Compound & Symmetry & Case & experiment & Theory & Result \\
\hline
MoN (molybdenum mononitride) & P6$_{3}$/mmc & [0001] axis strained uniaxially by -0.75% & unstrained MoN (phase not stated): density 9.18 g/cm³ & r²SCAN & lattice constant a 2.851 Å; lattice constant c 11.31 Å; density 9.177 g/cm³; mean distance to the nearest neighbour 2.152 Å; shortest distance from Mo to its first shell of neighbours 2.135 Å; longest distance from Mo to its first shell of neighbours 2.205 Å \\
FeCr2S4 & C2/m & -1.6% biaxial strain in the (001) plane & FeCr2S4 (C2/m): a = 12.84, b = 3.44, c = 5.94 Å (X-ray diffraction, on the paper's own axes); unstrained FeCr2S4 (Cr3S4 type, C2/m): density 4.19 g/cm³ & r²SCAN & lattice constant a 11.47 Å; lattice constant b 3.117 Å; lattice constant c 5.710 Å; density 5.173 g/cm³; mean distance to the nearest neighbour 2.230 Å; shortest distance from S to its first shell of neighbours 2.212 Å \\
BaSr$_{3}$O$_{4}$ & Pm$\bar{3}$m & - & - & r²SCAN & lattice constant a 5.277 Å; density 5.244 g/cm³; mean distance to the nearest neighbour 2.639 Å; shortest distance from Sr to its first shell of neighbours 2.639 Å; longest distance from Sr to its first shell of neighbours 2.639 Å \\
SbSeBr (antimony selenobromide) & P3m1 & - & SbSeBr (Pnma): density 5.57 g/cm³ (298 K, X-ray) & HSE06+D3 & lattice constant a 4.016 Å; lattice constant c 6.500 Å; density 5.133 g/cm³; mean distance to the nearest neighbour 2.839 Å; mean distance from Br to its 3 nearest neighbours 2.988 Å \\
hexagonal Ga2S3 & P61 & -2% biaxial strain in the (0001) plane & unstrained Ga2S3 (Cc): density 3.65 g/cm³ (298 K); unstrained Ga2S3 (P61): a = 6.385, c = 18.04 Å (diffraction structure determination) & r²SCAN & lattice constant a 6.347 Å; lattice constant c 18.26 Å; density 3.684 g/cm³; strain normal to the (0001) plane 0.663 % \\
Pb$_{5}$CdS$_{6}$ & P$\bar{3}$m1 & - & - & HSE & lattice constant a 4.159 Å; lattice constant c 20.38 Å; density 7.295 g/cm³; mean distance to the nearest neighbour 2.926 Å \\
WAlO$_{4}$ & C2/m & - & a = 9.069, b = 5.705, c = 4.541 Å (X-ray diffraction, on the paper's own axes), density 7.69 g/cm³ (single crystal) & r²SCAN & lattice constant a 9.123 Å; lattice constant b 5.730 Å; lattice constant c 4.565 Å; density 7.655 g/cm³; mean distance to the nearest neighbour 1.897 Å; β of the conventional cell 92.31 ° \\
YSH & P$\bar{6}$m2 & under biaxial strain of -1.6% in the (11$\bar{2}$0) plane & - & r²SCAN & lattice constant a 3.706 Å; lattice constant c 3.687 Å; density 4.565 g/cm³; mean distance to the nearest neighbour 2.360 Å; shortest distance from S to its first shell of neighbours 2.808 Å; longest distance from S to its first shell of neighbours 2.847 Å \\
CdZn$_{4}$Se$_{2}$Te$_{3}$ & R3m & [1$\bar{1}$00] axis strained uniaxially by -2% & - & HSE & lattice constant a 4.218 Å; lattice constant c 52.89 Å; density 5.516 g/cm³; mean distance to the nearest neighbour 2.568 Å; shortest distance from Te to its first shell of neighbours 2.624 Å; longest distance from Te to its first shell of neighbours 2.803 Å \\
double perovskite Ba$_{2}$ScNbO$_{6}$ & - & - & a = 8.234 Å (X-ray powder diffraction) & HSE & lattice constant a 8.217 Å; density 6.088 g/cm³; mean distance to the nearest neighbour 2.185 Å \\
CrB-type YGe & - & [100] axis strained uniaxially by -3.6% & YGe (Cmcm): a = 4.262, b = 10.694, c = 3.941 Å (powder, diffraction, on the paper's own axes) & r²SCAN & lattice constant a 4.126 Å; lattice constant b 10.79 Å; lattice constant c 4.034 Å; density 5.973 g/cm³; mean distance to the nearest neighbour 2.837 Å; shortest distance from Ge to its first shell of neighbours 2.733 Å \\
rock-salt BaSe & Fm-3m & - & a = 6.6 Å, density 5.02 g/cm³ (cubic, 298 K) & r²SCAN & lattice constant a 6.645 Å; density 4.897 g/cm³; mean distance to the nearest neighbour 3.322 Å; mean distance from Ba to its 6 nearest neighbours 3.322 Å \\
TaNbW$_{2}$ & Fm$\bar{3}$m & - & - & r²SCAN & lattice constant a 6.454 Å; density 15.85 g/cm³; mean distance to the nearest neighbour 2.794 Å \\
BeHgZnS$_{3}$ & Imm2 & under biaxial strain of -0.75% in the (100) plane & - & r²SCAN & lattice constant a 3.761 Å; lattice constant b 3.720 Å; lattice constant c 16.64 Å; density 5.296 g/cm³; mean distance to the nearest neighbour 2.272 Å; shortest distance from Hg to its first shell of neighbours 2.529 Å \\
CuSc$_{2}$O & R3m & under biaxial strain of +1.5% in the (0001) plane & - & r²SCAN & lattice constant a 3.215 Å; lattice constant c 19.88 Å; density 4.745 g/cm³; mean distance to the nearest neighbour 2.376 Å; shortest distance from Sc to its first shell of neighbours 2.237 Å; longest distance from Sc to its first shell of neighbours 2.323 Å \\
Ca$_{3}$SeC$_{3}$ & P$\bar{6}$m2 & [0001] axis strained uniaxially by -1.5% & - & HSE & lattice constant a 4.086 Å; lattice constant c 9.103 Å; density 2.968 g/cm³; mean distance to the nearest neighbour 2.118 Å; shortest distance from Se to its first shell of neighbours 2.951 Å; longest distance from Se to its first shell of neighbours 2.951 Å \\